DFT results

[SCAN] tetragonal SnTiSr2O6 (I4/m, tetragonal) (remark: doubtful: it includes the strain energy of another functional's geometry): energy of formation = -3.02 eV/atom
[PET-OMat-S (machine-learned potential)] SnSrSe2Te, isolated sheet (remark: doubtful: it includes the strain energy of another functional's geometry): energy of formation = -0.63 eV/atom
[PET-OMAD-S (machine-learned potential)] tetragonal ordered InP0.5Sb0.5 (P-4m2, tetragonal): energy of formation = -0.10 eV/atom
[LDA] monoclinic InScSi2O7 (C2/c, monoclinic) (remark: doubtful: it includes the strain energy of another functional's geometry): energy relative to the C2 order = 0.096 meV/atom
[GGA-PBE] tetragonal WSiC2 (P-4m2, tetragonal): density of states within about 0.2 eV of the Fermi level = 0.680 states/eV per atom, mean Fermi velocity = 4.041 10⁵ m/s
[HSE06@PBE] WSTe, isolated sheet: calculated band gap = 1.87 eV
[GW (G0W0@PBE)] trigonal MgBr2 (magnesium dibromide) (P-3m1, trigonal), on the lattice of MgCl2: calculated band gap = 6.90 eV
[PBE+D3(BJ)] Au5HBr4 (I4/mmm): calculated band gap = 0.00 eV
[PET-OMat-S (machine-learned potential)] ZrTi2N3 (Immm), +1% biaxial strain in the (010) plane, other dimensions held: energy relative to the unstrained cell = 3.723 meV/atom, mean in-plane stress, positive in tension = 5.521 GPa
[GGA-PBEsol] cubic In (indium metal) (Pm-3m, cubic): volume = 27.0 Å³/atom; vs measured: In (I4/mmm): volume = 26.02 Å³/atom (diffraction)
[BLYP] InCl3 (indium trichloride), isolated sheet: ionization energy = 7.73 eV
[GGA-PBEsol] tetragonal Ru9Nb2Ta (P4/mmm, tetragonal) (remark: doubtful: it includes the strain energy of another functional's geometry): energy of formation = -0.13 eV/atom
[GGA-PBE] TaNbC2 (P-6): volume = 12.2 Å³/atom
[GGA-PBE] tetragonal GaBP2 (P-4m2, tetragonal): mean electron mass = 0.26 m_e
[PET-OMat-S (machine-learned potential)] tetragonal SnGeSeTe (P4/mmm, tetragonal): elastic constant C44 = 13.37 GPa, Poisson's ratio (Hill average) = 0.271, longitudinal speed of sound in a polycrystal = 3.646 km/s, transverse speed of sound in a polycrystal = 2.042 km/s, elastic Debye temperature = 223.1 K
[SevenNet-l3i5 (machine-learned potential)] hexagonal InBN2 (P-6m2, hexagonal) (remark: doubtful: it includes the strain energy of another functional's geometry): energy of formation = 1.09 eV/atom
[SevenNet-l3i5+D3(BJ) (machine-learned potential)] AlB6N7 (Fmm2): lowest optical phonon at the zone centre (negative if imaginary) = -115.7 cm⁻¹
[GGA-PBEsol] fcc Ir (Fm-3m): density of states within about 0.2 eV of the Fermi level = 0.887 states/eV per atom, mean Fermi velocity = 8.103 10⁵ m/s, shear modulus (Hill average) = 242.3 GPa, Young's modulus (Hill average) = 601.5 GPa, elastic constant C11 = 646.5 GPa, elastic constant C12 = 258.1 GPa; vs measured: shear modulus = 210 GPa (fcc, 293 K), Young's modulus = 515 GPa (fcc), C11 = 596 GPa (0 K), C12 = 242 GPa (single crystal, 300 K)
[PBE+D3(BJ)] trigonal ordered In0.75Ga0.25Se (P3m1, trigonal), -3% biaxial strain in the (0001) plane, other dimensions held: energy relative to the unstrained cell = 15.35 meV/atom, mean in-plane stress, positive in tension = -3.050 GPa
[PET-OMat-S+D3(BJ) (machine-learned potential)] Bi2Te2Se, isolated sheet (remark: without LO-TO splitting): top optical phonon = 166 cm-1
[LDA] rock-salt ZnO (Fm-3m), +1% biaxial strain in the (001) plane: energy relative to the unstrained cell = 1.359 meV/atom, mean in-plane stress, positive in tension = 2.311 GPa
[WC] monoclinic ordered Sc2Se1.5Te1.5 (C2, monoclinic), +2.4% shear strain between [010] and [001]: calculated smallest direct gap = 0.725 eV
[rigid-ion Morse (force field)] CaZnSn2O6 (R3): volume = 12.3 Å³/atom
[rev-vdW-DF2] orthorhombic ordered W0.25Mo0.75S2 (Pmm2, orthorhombic): hole mass (harmonic mean over directions) = 0.675 m_e